We ran rVV10 on F [I4/m] (remark: doubtful: two programs disagree under rVV10) and found that its volume is 15.4 Å³/atom.

We ran EAM (force field) on Cu [Fm-3m] (+0.5% isotropic strain within the (110) plane) and found that its volume is 11.9 Å³/atom. When unstrained Cu (Fm-3m) is measured, the volume is 11.81 Å³/atom (diffraction).